DFT results

* hexagonal BaCl2: optB88-vdW cell volume per atom 30 A^3/atom; vs expt.: BaCl2 (Fm-3m): volume = 32.95 Å³/atom (diffraction)
* Au2AgZn (P4/mmm), at 3 GPa: MS-B86bl cell volume per atom 16 A^3/atom
* Mn2InGa (P4/mmm, No. 123): rev-vdW-DF2 cell volume per atom 15 A^3/atom
* ScZnAlO4 (R3m, No. 160): rigid-ion Morse (force field) cell volume per atom 11 A^3/atom
* Ga2AsSb (P3m1, No. 156), +1.2% uniaxial strain along [11-20]: DFT-LDA cell volume per atom 25 A^3/atom
* W2Al (I4/mmm): HSE cell volume per atom 15 A^3/atom
* RbRhTe2 (R-3m, No. 166): r²SCAN cell volume per atom 30 A^3/atom
* La2YMg (Pmmm): MS0 cell volume per atom 33 A^3/atom
* CdMg2SSe2 (Imm2, No. 44): PBE0-1/3 cell volume per atom 26 A^3/atom
* Mg2ZnIn2Se6 (P1, No. 1): GGA-PBEsol cell volume per atom 27 A^3/atom
* V2MoTe6 (C2/m, No. 12), -0.75% uniaxial strain along [010]: HSE06+D3(BJ) cell volume per atom 22 A^3/atom
* Cd3SnS4 (I-42m): r²SCAN cell volume per atom 27 A^3/atom
* hcp Cu: SCAN cell volume per atom 11 A^3/atom; vs expt.: Cu (Fm-3m): volume = 11.58 Å³/atom (diffraction)
* HfGa2 (Cmcm, No. 63): TM cell volume per atom 17 A^3/atom; vs expt.: HfGa2 (I41/amd): volume = 17.36 Å³/atom (diffraction)
* Y3PtGa3Si2 (P-62m, No. 189): HSE cell volume per atom 19 A^3/atom
* Mg5S4Te (I-4m2, No. 119), +1.5% biaxial strain in the (001) plane: mBEEF cell volume per atom 25 A^3/atom
* Mo3RhAl4 (Cmmm): PET-OMat-S (machine-learned potential) cell volume per atom 15 A^3/atom
* MgNbPt2 (P4/mmm, No. 123): SCAN+rVV10 cell volume per atom 15 A^3/atom
* Na2SrSbH (P4/mmm, No. 123): SCAN cell volume per atom 24 A^3/atom
* AgCu2GaS4 (I-42m, No. 121): PBEsol+D3(BJ) cell volume per atom 18 A^3/atom
* Hg6SeSTe4 (C2, No. 5): r²SCAN cell volume per atom 31 A^3/atom
* AuGaTe2 (I-42d, No. 122): PET-MAD-S 1.6 (machine-learned potential) cell volume per atom 30 A^3/atom
* RaIn2H6 (R3m, No. 160): r²SCAN cell volume per atom 21 A^3/atom
* BaIn2Ga2 (I4/mmm, No. 139), at 4 GPa: PET-OMat-S (machine-learned potential) cell volume per atom 25 A^3/atom